{"compound": "AgAuAl2O4", "space_group": "P-6m2", "method": "PBEsol+D3", "energy of formation [eV per atom]": -2.13}
{"compound": "Ca2CdTeO6", "space_group": "R3", "method": "PBEsol", "theoretical band gap [eV]": 2.05, "observed": "Ca2CdTeO6 (P21/c): band gap 3.9 eV (powder, diffuse reflectance)"}
{"compound": "CrReFeAl", "space_group": "Pmmm", "method": "HSE06", "volume [Å³ per atom]": 12.4}
{"compound": "chalcopyrite CuInTe2", "system": "biaxially strained by -1% in the (110) plane", "method": "PBEsol", "energy relative to the unstrained cell [meV/atom]": 1.673, "mean in-plane stress, positive in tension [GPa]": -0.915}
{"compound": "YGaAl2N4", "space_group": "Pmm2", "method": "DD-r2SCANH", "theoretical band gap [eV]": 3.55}
{"compound": "In3Ga2Al2Sb7", "space_group": "R3m", "method": "M05", "theoretical smallest direct gap [eV]": 1.196}
{"compound": "In2Ga2Sb3As", "space_group": "C2", "method": "optB88-vdW", "remark": "doubtful: it includes the strain energy of another functional's geometry", "energy of mixing from InGaAs2 and InGaSb2 in the I-42d structure [meV/atom]": 10.25}
{"compound": "NiPt2Fe", "space_group": "P4/mmm", "method": "LDA", "remark": "doubtful: it includes the strain energy of another functional's geometry", "energy of mixing from Ni3Fe and Pt3Fe in the Pm-3m structure [meV/atom]": -33.76}
{"compound": "MgSiO3 post-perovskite", "system": "under uniaxial strain of +2% in the [010] direction", "method": "SCAN+rVV10", "energy relative to the unstrained cell [meV/atom]": 3.926, "uniaxial stress, positive in tension [GPa]": 8.259}
{"compound": "CdZn3Se2Te2", "space_group": "Cm", "method": "MS0", "theoretical band gap [eV]": 0.91}
{"compound": "stannite Cu2HgSiTe4", "space_group": "I-42m", "system": "under uniaxial strain of -0.8% in the [100] direction", "method": "r2SCAN", "lowest optical phonon at the zone centre (negative if imaginary) [cm⁻¹]": 36.08}
{"compound": "Mg3Sr3As4P2", "space_group": "P-62m", "method": "LDA", "remark": "doubtful: the cells may differ in a second way, such as a distortion that only some of them made, so their differences needn't come from the stated change", "density of states within about 0.4 eV of the Fermi level [states/eV per atom]": 0.256}
{"compound": "WCuAl4", "space_group": "I4/mmm", "method": "HSE06", "remark": "doubtful: it includes the strain energy of another functional's geometry", "energy of formation [eV per atom]": -0.16}
{"compound": "BaSrLu2Se6", "space_group": "Cm", "system": "keeping the BaSrSc2Se6 lattice", "method": "optB88-vdW", "theoretical smallest direct gap [eV]": 2.078}
{"compound": "Pt3Ni3Ge2Si", "space_group": "P-62m", "method": "PBEsol", "bulk modulus [GPa]": 213}
{"compound": "GeSe2", "space_group": "P-3m1", "method": "r2SCAN", "volume [Å³ per atom]": 24.2}
{"compound": "CdHgC4N4S4", "space_group": "I-4", "method": "r2SCAN", "density [g/cm³]": 3.160, "mean distance to the nearest neighbour [Å]": 1.476, "lattice constant a [Å]": 11.63, "mean distance from S to its nearest neighbour [Å]": 1.636, "observed": "density 3.25 g/cm³ (calculated from X-ray cell), a = 11.49, c = 4.25 Å (single crystal, X-ray diffraction)"}
{"compound": "In2BiSbSe4", "space_group": "P2/m", "method": "PET-OMAD-S (machine-learned potential)", "volume [Å³ per atom]": 26.8}
{"compound": "Zr8AgAuIn2", "space_group": "C2/m", "system": "biaxially strained by +3% in the (001) plane", "method": "OFR2", "remark": "doubtful", "energy relative to the unstrained cell [meV/atom]": 11.09}
{"compound": "NbRh2Al", "space_group": "P4/mmm", "system": "keeping the MoRh2Al lattice", "method": "PBEsol", "resistivity at 300 K [μΩ cm]": 9.2}
{"compound": "ZrAuIn", "space_group": "P6_3/mmc", "method": "optB88-vdW", "density of states within about 0.2 eV of the Fermi level [states/eV per atom]": 0.382}
{"compound": "Mo2ZnC", "space_group": "P-6m2", "method": "r2SCAN", "volume [Å³ per atom]": 13.0}
{"compound": "Sn2Bi2Te5", "space_group": "Cm", "method": "B1WC", "volume [Å³ per atom]": 33.5}
{"compound": "Fe2NiPd", "space_group": "C2/m", "method": "HSE06", "density of states within about 0.4 eV of the Fermi level [states/eV per atom]": 0.450, "spin polarisation near the Fermi level [%]": -53.51, "largest spin moment on one atom [μB]": 3.368}
{"compound": "cuprite (Cu2O)", "system": "uniaxially strained by +2.25% along [111], zero transverse strain", "method": "rigid-ion Morse (force field)", "energy relative to the unstrained cell [meV/atom]": 2.747, "uniaxial stress, positive in tension [GPa]": 2.977}
{"compound": "MgCd3SeTe3", "space_group": "Pmm2", "system": "+2% uniaxial strain along [010], other dimensions held", "method": "HSE06", "theoretical band gap [eV]": 1.67}
{"compound": "In2Al4As3PSb2", "space_group": "C2", "method": "HSE06", "energy of formation [eV per atom]": -0.42}
{"compound": "NbMoAgAl5", "space_group": "Pmm2", "method": "vdW-DF", "density of states within about 0.2 eV of the Fermi level [states/eV per atom]": 0.346}
{"compound": "Ta4Nb3", "space_group": "P6/mmm", "system": "biaxially strained by -2.4% in the (0001) plane", "method": "PBEsol", "lowest optical phonon at the zone centre (negative if imaginary) [cm⁻¹]": 88.29}
{"compound": "BaZn2O3", "space_group": "Immm", "method": "LDA", "mean electron mass [electron masses]": 0.32}
{"compound": "Hg2AgAlTe4", "space_group": "I-42m", "method": "LDA", "energy of formation [eV per atom]": -0.19}
{"compound": "NaLiK2S2", "space_group": "C2", "method": "MS-PBEl", "energy of formation [eV per atom]": -1.01}